{"formula": "alpha-BeH2", "sg": "Ibam", "xc": "revPBE", "atomic volume [A^3/atom]": 8.4, "measured": "volume 8.09 Å³/atom (diffraction)"}
{"formula": "CsSc(SeO3)2", "sg": "Pnma, no. 62", "xc": "SCAN", "unit-cell parameter a [Å]": 17.518, "unit-cell edge length b [Å]": 5.627, "c-axis lattice parameter [Å]": 6.992, "measured": "a = 17.48, b = 5.604, c = 6.992 Å (298 K, diffraction, on the paper's own axes)"}
{"formula": "PbTaSe2", "sg": "P-6m2, no. 187", "xc": "HSE06", "atomic volume [A^3/atom]": 24.2, "measured": "volume 23.96 Å³/atom (diffraction)"}
{"formula": "MnP-type CrAs", "xc": "HSEsol", "C33 [GPa]": 154, "C44 [GPa]": 107, "C66 [GPa]": 54.8}
{"formula": "defect chalcopyrite HgGa2Se4", "sg": "I-4", "xc": "rVV10", "E_f [eV/atom]": -0.45}
{"formula": "CaIrO3", "sg": "Cmcm, no. 63", "xc": "RPBE", "remark": "in its own antiferromagnetic order", "net magnetization [μB per atom]": 0.00, "measured": "saturation moment per atom 0.008 μB (polycrystal, 5 K, SQUID magnetometry)"}
{"formula": "PbHfO3", "sg": "Pbam", "xc": "BLYP", "unit-cell parameter a [Å]": 6.004, "unit-cell edge length b [Å]": 11.927, "c-axis lattice parameter [Å]": 8.350, "measured": "a = 5.856, b = 11.729, c = 8.212 Å (100 K, diffraction, on the paper's own axes)"}
{"formula": "monticellite (CaMgSiO4)", "xc": "PET-MAD, Reuss's bound at 300 K, on a structure that the potential relaxed and DFT didn't", "compression modulus [GPa]": 100, "measured": "bulk modulus 113 GPa (monticellite, 300 K)"}
{"formula": "CsErZnTe3", "sg": "Cmcm", "case": "on the r2SCAN+rVV10 structure", "xc": "r2SCAN0", "remark": "4f levels left out", "computed lowest direct bandgap [eV]": 3.00, "measured": "band gap 2.12 eV (approximate value)"}
{"formula": "pseudowollastonite-type SrSiO3", "xc": "optB86b-vdW", "unit-cell parameter a [Å]": 12.333, "unit-cell edge length b [Å]": 7.144, "c-axis lattice parameter [Å]": 10.933, "β angle [°]": 111.52, "measured": "a = 12.305, b = 7.129, c = 10.861 Å (single crystal, single-crystal diffraction, on the paper's own axes)"}
{"formula": "FeB-type HfSi", "sg": "Pnma, no. 62", "xc": "r2SCAN", "cohesive energy [eV/atom]": 6.37}
{"formula": "monoclinic K3YF6", "xc": "PET-OMat, harmonic, on a structure that the potential relaxed and DFT didn't", "remark": "without LO-TO splitting", "ω_max(Γ) [cm^-1]": 445}